DFT results

- rubidium tetrachloromanganate(II) (space group I4/mmm): PBEsol a 4.990 Å, unit-cell parameter c 15.99 Å, mass density 3.067 g/cc, average distance from each atom to its closest neighbor 2.707 Å [measured: a = 5.049, c = 16.172 Å (X-ray powder diffraction), density = 2.96 g/cm³ (K2NiF4 type, pycnometry)]
- Ti4Co3IrBi4 (space group P-43m): TASK strong optical absorption onset E_onset at 10 μm⁻¹ 1.831 eV, 589 nm reflectivity 58.28 %, n(589 nm) 6.510, k (589 nm) 2.451, n(193 nm) 1.634, k (193 nm) 2.264
- Gd2S3-type yttrium(III) oxide (space group Pnma), +1.6% biaxial strain in the (001) plane, other dimensions held: r2SCAN E(ε) − E(0) 7.562 meV per atom, mean in-plane normal stress in the tension-positive convention 5.926 GPa
- TaCuTe5 (space group Cmcm): r²SCAN+rVV10 GH 13.41 GPa, E_Hill 35.01 GPa, isotropic Poisson ratio (VRH) 0.306
- CoPt2Ni9 (space group P4/mmm), +0.8% uniaxial strain along [100]: PBEsol magnetic moment 0.7 μB per atom
- ZnTiGeO5 (space group C2/c): MACE-MPA-0 (machine-learned potential) B0 135 GPa
- Ga5Al2P4Sb3 (space group R3m), -1.2% biaxial strain in the (10-10) plane: PBEsol E(ε) − E(0) 3.118 meV per atom, mean in-plane normal stress in the tension-positive convention -1.617 GPa
- Sc4Si5Ge3 (space group Cm): optB88-vdW (remark: doubtful: it includes the strain energy of another functional's geometry) formation enthalpy -0.5 eV atom⁻¹
- GaBiSe2 (space group C2/c): BEEF-vdW electronic DOS in a window of about ±0.4 eV centered on the Fermi energy 0.160 states/eV per atom
- MnFeCo2Pb2 (space group Pmc21): MACE-MPA-0 (machine-learned potential) wavenumber of the lowest-lying optical phonon at the Brillouin zone centre (negative if imaginary) -25.56 1/cm
- bcc elemental silver, +3.6% uniaxial strain along [001]: HSE12s electronic DOS in a window of about ±0.2 eV centered on the Fermi energy 0.242 states/eV per atom, Fermi-surface average of vF 16.00 10⁵ m/s
- Na3LuCl6 (space group R-3): PET-OMAD-S+D3(BJ) (machine-learned potential) volume per atom 24 Å3/atom
- D019 Ti3In (space group P63/mmc): rSCAN electronic DOS in a window of about ±0.2 eV centered on the Fermi energy 0.881 states/eV per atom
- NaBaCoH6 (space group F-43m), +1.12% shear strain between [110] and [001]: PBEsol (remark: doubtful) electron effective mass m* 0.93 mₑ
- barium aluminum niobate (space group Fm-3m), -1% biaxial strain in the (111) plane: HSE06 (remark: doubtful: the result may have an error that comes from the set-up or the analysis) electron effective mass m* 0.95 mₑ
- Fe3CoPdCu (space group P3m1): MS-PBEl electronic DOS in a window of about ±0.2 eV centered on the Fermi energy 0.711 states/eV per atom, spin polarization near EF -60.94 %, largest local magnetic moment (spin contribution) 2.782 μ_B
- Ag3CuBr8 (space group R-3m), at 4 GPa: LDA volume per atom 22 Å3/atom
- BaIn3 (space group Pm-3m): PET-MAD-S 1.6 (machine-learned potential) volume per atom 31 Å3/atom
- Hf2TaSnS8 (space group P3m1): r²SCAN+rVV10 single-crystal elastic constant C33 36.86 GPa, single-crystal elastic constant C44 10.87 GPa, isotropic Poisson ratio (VRH) 0.225
- AcCd2BiO6 (space group R3), -3.6% biaxial strain in the (0001) plane: MACE-MPA-0 (machine-learned potential) E(ε) − E(0) 25.10 meV per atom, mean in-plane normal stress in the tension-positive convention -7.150 GPa
- Ag3In2 (space group P-3m1): HSE06 (remark: doubtful: it includes the strain energy of another functional's geometry) formation enthalpy 0.0 eV atom⁻¹
- Ti6TeS (space group Pm): PET-OMat-S (machine-learned potential) formation enthalpy -0.5 eV atom⁻¹
- Gd2TaNbO8 (space group P2): HSE03 largest local magnetic moment (spin contribution) 6.843 μ_B, median of the optical transition energies 10.01 eV
- C14H8S2 (space group P21/c), on the lattice of C14H8Se2: HSE06+D3(BJ) B0 7 GPa